DFT results

Calculations on ordered Mg₀.₂₅Hg₀.₇₅S₀.₅Te₀.₅ (space group R3m) (-2% (0001) biaxial strain) with DFT-r2SCAN yield a strain component in the direction normal to (0001) of 1.762 %.
With SCAN0, we obtain for Ga₂Ge₂O₇ (space group C2/m) a calculated minimum direct band gap of 5.685 eV.
Calculations on ordered Ba₀.₅Sr₀.₅SnS₃ (space group Amm2) with DFT-HSE06 yield a calculated minimum direct band gap of 0.935 eV.
Calculations on fergusonite LaNbO₄ with M11 yield a calculated VBM–CBM gap of 10.97 eV. As measured, it has a band gap of 4.35 eV (monoclinic fergusonite, powder, UV-vis diffuse reflectance).
With WC, we obtain for zincblende MgSe (+2.4% (001) biaxial strain) an E(ε) − E(0) of 3.902 meV per atom and a ⟨σ_∥⟩ (tension positive) of 0.943 GPa.
With r2SCAN0+SOC, we obtain for ordered ZnS₀.₂₅Se₀.₅Te₀.₂₅ (space group I4̄2m) ([001] axis strained uniaxially by -1%) a calculated minimum direct band gap of 3.247 eV, an E(ε) − E(0) of 0.376 meV per atom and a uniaxial tensile stress (negative in compression) of -0.510 GPa.
Calculations on ordered PtSn₀.₅Si₀.₅S (space group P2₁) with DFT (LDA) (remark: doubtful: it includes the strain energy of another functional's geometry) yield a ΔH_mix relative to PtSiS (Pca21) and PtSnS (Pca21) of 43.64 meV per atom.
With DFT-HSE06, we obtain for InPO₄ (space group Cmmm) (sheared by +1.8% between the [010] and [100] axes) (remark: without LO-TO splitting) a top zone-centre optical mode of 898 cm⁻¹.
Calculations on Au3VSe4 (space group P-43m) (+0.75% biaxial strain in the (110) plane) with DFT-PBEsol yield a volume of 26.5 Å3/atom.
With PET-OMat-S (machine-learned potential), we obtain for TaPt (space group P4/nmm) a bulk modulus B_0 of 226 GPa.
Calculations on CaTl₂SiSe₄ (space group I4̄2m) with DFT-r2SCAN yield a heat of formation of -0.95 eV/atom.
Calculations on ScWN₃ (space group P2₁/m) with DFT-PBEsol yield a volume of 13.4 Å3/atom.
Calculations on Ni2CuAl (space group I4/mmm) (+1% biaxial strain in the (001) plane, other dimensions held) with PET-OMat-S (machine-learned potential) yield a lowest zone-center optical phonon frequency (negative if imaginary) of 179.9 cm⁻¹.
With DFT-HSE06, we obtain for Ba₅SnS₆ (space group C2/m) a volume of 31.5 Å3/atom.
Calculations on 33R-SiC (+1% biaxial (112̄0) strain at constant perpendicular cell length) with DFT-r2SCAN yield an E(ε) − E(0) of 3.801 meV per atom and a ⟨σ_∥⟩ (tension positive) of 5.782 GPa.
Calculations on MgTaRh₂ (space group Fm3̄m) with DFT-HSE06 yield a calculated VBM–CBM gap of 0.00 eV.